According to r2SCAN meta-GGA, InAsS [P21/m] (ε_[100] = +1.6%, uniaxial) has a cell volume per atom of 22 Å^3/atom.

At the GFN1-xTB (tight binding) level, In3Ga2N5 [I-4m2] shows a cell volume per atom of 15 Å^3/atom.

According to GFN1-xTB (tight binding), 2H-WSe2 [P63/mmc] (ε_[11-20] = +1%, uniaxial) has a cell volume per atom of 19 Å^3/atom. In experiments on unstrained WSe2 (P63/mmc), the volume is 20.15 Å³/atom (diffraction).

At the r2SCAN meta-GGA level, Sc2GeS4 [C2/m] shows a cell volume per atom of 22 Å^3/atom.

At the r²SCAN50 level, Cd2ZnO3 [Cc] (at 5 GPa) shows a cell volume per atom of 14 Å^3/atom.

According to r2SCAN meta-GGA, CuInSiS4 [I-4] has a cell volume per atom of 22 Å^3/atom.

At the r2SCAN meta-GGA level, zinc-blende AlAs [F-43m] shows a cell volume per atom of 23 Å^3/atom. Experimentally, it has a volume of 22.67 Å³/atom (diffraction).

According to HSE06 hybrid DFT, LiClF2 [P63/mmc] has a cell volume per atom of 14 Å^3/atom.